Calculated properties

Co1 Ge1 (P63/mmc, hexagonal), started as P63/mmc | HSE12s | density of states within about 0.2 eV of the Fermi energy 0.290 states/eV per atom | average band velocity magnitude at EF 8.027 10⁵ m/s
Ir2 Nb5 Zr1 (P-4m2, tetragonal) | GGA-PBEsol | density of states within about 0.2 eV of the Fermi energy 0.641 states/eV per atom
Cu3 Ni2 Ru1 (Pm, monoclinic) | HSEsol | density of states within about 0.2 eV of the Fermi energy 0.482 states/eV per atom
CsCl-type FeSi, +0.5% biaxial strain in the (111) plane | DFT-LDA (remark: doubtful: the k-mesh, or the interpolation on it, may be too coarse) | density of states within about 0.2 eV of the Fermi energy 0.354 states/eV per atom | average band velocity magnitude at EF 1.727 10⁵ m/s
Ni1 V1 (Amm2, orthorhombic) | MS-B86bl | density of states within about 0.2 eV of the Fermi energy 1.374 states/eV per atom
ordered PbGe0.75Sn0.25 (Amm2, orthorhombic), at 1 GPa | GAM | density of states within about 0.2 eV of the Fermi energy 0.304 states/eV per atom
Ba1 Pd1 Sr3 (I4mm, tetragonal) | OFR2 | density of states within about 0.2 eV of the Fermi energy 0.705 states/eV per atom
Pb3C (Cmme) | OFR2 | density of states within about 0.2 eV of the Fermi energy 0.430 states/eV per atom
Np2 Pt2 Sn1 (P4/mbm, tetragonal) | HSE | density of states within about 0.2 eV of the Fermi energy 0.416 states/eV per atom | spin polarisation of the electronic states near the Fermi level 11.40 % | highest spin magnetic moment among all atomic sites 3.565 Bohr magnetons
Al3 Pd2 U1 (P6/mmm, hexagonal) | r2SCAN-L (remark: not the ground state) | density of states within about 0.2 eV of the Fermi energy 0.618 states/eV per atom | spin polarisation of the electronic states near the Fermi level 36.20 % | highest spin magnetic moment among all atomic sites 2.489 Bohr magnetons; vs lab value: ordered moment 0.85 μB (hexagonal, for U)
In1 Sc2 Zr1 (P4/mmm, tetragonal) | LAK | density of states within about 0.2 eV of the Fermi energy 0.855 states/eV per atom | average band velocity magnitude at EF 3.470 10⁵ m/s
Co1 Ir1 Nb1 Ru1 (F-43m, cubic) | r²SCAN | density of states within about 0.2 eV of the Fermi energy 0.921 states/eV per atom | average band velocity magnitude at EF 3.394 10⁵ m/s | spin polarisation of the electronic states near the Fermi level -31.85 % | highest spin magnetic moment among all atomic sites 1.738 Bohr magnetons
Ba1 Ir1 Pb1 (P4/nmm, tetragonal), at 6 GPa | PBEsol+SOC | density of states within about 0.2 eV of the Fermi energy 0.731 states/eV per atom
Ge2Ga2Te5 (P-3m1), +0.5% biaxial strain in the (0001) plane | r2SCAN+rVV10 | density of states within about 0.2 eV of the Fermi energy 0.327 states/eV per atom | half-trace of the in-plane stress tensor (compression negative) 0.458 GPa
Gd3 Sn7 (Cmmm, orthorhombic) | r²SCAN | density of states within about 0.2 eV of the Fermi energy 0.386 states/eV per atom | spin polarisation of the electronic states near the Fermi level -8.58 % | highest spin magnetic moment among all atomic sites 7.155 Bohr magnetons
Ge1 Pt2 Sn1 Sr1 (P4/nmm, tetragonal) | r2SCAN+SOC | density of states within about 0.2 eV of the Fermi energy 0.435 states/eV per atom
Au2 Pd1 (C2/m, monoclinic), -3.6% uniaxial strain along [010], other dimensions held | GGA-PBEsol | density of states within about 0.2 eV of the Fermi energy 0.357 states/eV per atom | tension-positive uniaxial stress -8.677 GPa
Cu1 Ga3 Y2 Zn4 (P-4m2, tetragonal), +2% biaxial strain in the (100) plane, other dimensions held | HSE | density of states within about 0.2 eV of the Fermi energy 0.302 states/eV per atom | E_strained − E_unstrained 8.615 meV/atom | half-trace of the in-plane stress tensor (compression negative) 3.578 GPa
Ni1 V3 (Pm-3n, cubic) | r²SCAN | density of states within about 0.2 eV of the Fermi energy 1.365 states/eV per atom
In1 O1 Sc2 (R-3m, rhombohedral), at 4.5 GPa | MS1 | density of states within about 0.2 eV of the Fermi energy 0.293 states/eV per atom | average band velocity magnitude at EF 5.113 10⁵ m/s
Co2 Cu1 Hf2 (P4/mbm, tetragonal), on the lattice of Hf2Co2Au | AM05 | density of states within about 0.2 eV of the Fermi energy 0.951 states/eV per atom
Ga4NP2As (P3m1) | mBEEF | density of states within about 0.2 eV of the Fermi energy 0.046 states/eV per atom
Al3 Co4 Ti1 (P4/mmm, tetragonal) | r²SCAN | density of states within about 0.2 eV of the Fermi energy 0.594 states/eV per atom
B1 Co6 Hf2 (Fm-3m, cubic), -0.75% biaxial strain in the (001) plane | GGA-PBEsol | density of states within about 0.2 eV of the Fermi energy 0.820 states/eV per atom | spin polarisation of the electronic states near the Fermi level 5.90 % | highest spin magnetic moment among all atomic sites 0.338 Bohr magnetons | E_strained − E_unstrained 1.522 meV/atom | half-trace of the in-plane stress tensor (compression negative) -2.736 GPa
Co4 Fe1 Re5 (P4/mmm, tetragonal) | GGA-PBEsol (remark: doubtful) | density of states within about 0.2 eV of the Fermi energy 1.344 states/eV per atom | spin polarisation of the electronic states near the Fermi level -12.81 % | highest spin magnetic moment among all atomic sites 1.715 Bohr magnetons
Au1 Pd1 Ti1 (I4mm, tetragonal), -3% uniaxial strain along [110], other dimensions held | GGA-PBEsol | density of states within about 0.2 eV of the Fermi energy 0.496 states/eV per atom | average band velocity magnitude at EF 3.763 10⁵ m/s | E_strained − E_unstrained 16.92 meV/atom | tension-positive uniaxial stress -11.29 GPa
Co1 Hf1 In1 Ti1 (P4mm, tetragonal) | GGA-PBEsol | density of states within about 0.2 eV of the Fermi energy 1.247 states/eV per atom | average band velocity magnitude at EF 1.915 10⁵ m/s | spin polarisation of the electronic states near the Fermi level -7.91 % | highest spin magnetic moment among all atomic sites 0.380 Bohr magnetons | MAE per atom (> 0 for easy axis) 0.006 meV/atom | K_MCA (> 0 for an easy axis) 0.057 MJ/m³
B2 Co3 Mo1 (P6/mmm, hexagonal) | vdW-DF2 | density of states within about 0.2 eV of the Fermi energy 0.784 states/eV per atom
Ge1 Pt3 (P63/mmc, hexagonal), on the lattice of Ni3Ge | MS-PBEl | density of states within about 0.2 eV of the Fermi energy 0.440 states/eV per atom
Fe3 In1 Sn2 (P6/mmm, hexagonal) | TASK (remark: not the ground state) | density of states within about 0.2 eV of the Fermi energy 0.461 states/eV per atom | spin polarisation of the electronic states near the Fermi level -37.98 % | highest spin magnetic moment among all atomic sites 2.576 Bohr magnetons
Fe1 Pd7 (Fm-3m, cubic), +2.25% biaxial strain in the (110) plane | GGA-PBEsol | density of states within about 0.2 eV of the Fermi energy 1.343 states/eV per atom | spin polarisation of the electronic states near the Fermi level -32.73 % | highest spin magnetic moment among all atomic sites 3.324 Bohr magnetons | MAE per atom (> 0 for easy axis) 0.006 meV/atom | K_MCA (> 0 for an easy axis) 0.063 MJ/m³ | atomic orbital magnetic moment (most magnetic element) 0.080 Bohr magnetons
Ca2 In1 La1 Si1 (I4mm, tetragonal), -1.5% biaxial strain in the (001) plane, other dimensions held | r²SCAN | density of states within about 0.2 eV of the Fermi energy 0.925 states/eV per atom | E_strained − E_unstrained 4.111 meV/atom | half-trace of the in-plane stress tensor (compression negative) -1.481 GPa